{"formula": "phenakite (beryllium orthosilicate)", "xc": "revTPSS", "polycrystalline shear modulus G [GPa]": 95.9, "tensile modulus (isotropic) [GPa]": 244, "polycrystalline Poisson's ratio ν": 0.273, "C11 [GPa]": 313, "C12 [GPa]": 133, "C13 [GPa]": 85.8, "lab value": "shear modulus 98.9 GPa (isotropic average of measured elastic constants), C11 341.9 GPa, C12 148 GPa, C13 136 GPa"}
{"formula": "cubic rubidium hexabromostannate(IV)", "xc": "HSEsol", "mean atomic volume [Å^3/atom]": 33}
{"formula": "Ba2SmInSe5", "sg": "Cmc21", "xc": "HSE06", "lattice parameter a [Å]": 4.309, "unit cell dimension b [Å]": 19.131, "unit-cell parameter c [Å]": 13.442, "lab value": "a = 4.287, b = 18.805, c = 13.25 Å (153 K, diffraction, on the paper's own axes)"}
{"formula": "Al2SiO4(OH)2", "sg": "Pnma", "xc": "BEEF-vdW", "mean atomic volume [Å^3/atom]": 8}
{"formula": "LuNiC2", "sg": "No. 38", "xc": "PBEsol", "lattice parameter a [Å]": 3.416, "unit cell dimension b [Å]": 4.455, "unit-cell parameter c [Å]": 5.878, "lab value": "a = 3.45, b = 4.479, c = 5.986 Å (295 K, powder X-ray diffraction, on the paper's own axes)"}
{"formula": "calcium zinc oxysulfide (CaZnOS)", "sg": "No. 186", "case": "on the r2SCAN structure", "xc": "HLE17", "calculated minimum direct band gap [eV]": 3.93, "lab value": "band gap 3.7 eV (hexagonal)"}
{"formula": "double perovskite barium magnesium tungstate", "xc": "LDA", "calculated minimum direct band gap [eV]": 2.98}
{"formula": "rutile-type ferrous fluoride", "xc": "PBEsol", "polycrystalline shear modulus G [GPa]": 38.5, "tensile modulus (isotropic) [GPa]": 103, "polycrystalline Poisson's ratio ν": 0.340, "C11 [GPa]": 170, "C12 [GPa]": 68.4, "C13 [GPa]": 75.2, "lab value": "C11 126.5 GPa (1.5 K), C12 98.7 GPa (at 1.5 K), C13 88.81 GPa (298 K)"}
{"formula": "alpha-cobalt diiodide", "xc": "r2SCAN", "remark": "in its own antiferromagnetic order", "magnetic moment [μB/atom]": 0.0}
{"formula": "Pb2VO2(SeO3)2Cl", "sg": "No. 4", "xc": "HSE06", "enthalpy of formation [eV per atom]": -1.3}
{"formula": "praseodymium orthoaluminate (PrAlO3)", "sg": "No. 167", "case": "on the r2SCAN+D4 structure", "xc": "r2SCAN", "clamped-ion dielectric permittivity ε(∞)": 4.30}
{"formula": "Cu3CdTi4O12", "sg": "No. 204", "xc": "RPBE", "mean atomic volume [Å^3/atom]": 11, "lab value": "volume 10.09 Å³/atom (diffraction)"}
{"formula": "CoF2", "sg": "P42/mnm", "xc": "r²SCAN+D4", "C33 [GPa]": 212, "C44 [GPa]": 37.5, "C66 [GPa]": 93.4}
{"formula": "PbFe12O19", "sg": "P63/mmc", "xc": "HSE06+D3", "remark": "D3 may have made this false", "calculated minimum direct band gap [eV]": 3.07}
{"formula": "hcp erbium metal", "xc": "AM05", "C33 [GPa]": 94.3, "C44 [GPa]": 30.1, "C66 [GPa]": 30.9, "lab value": "C33 84.32 GPa (hcp, 300 K, adiabatic), C44 28.1 GPa (hcp, single crystal, 298 K)"}
{"formula": "double perovskite Ba2EuSbO6", "xc": "HSE06", "calculated band gap [eV]": 3.7}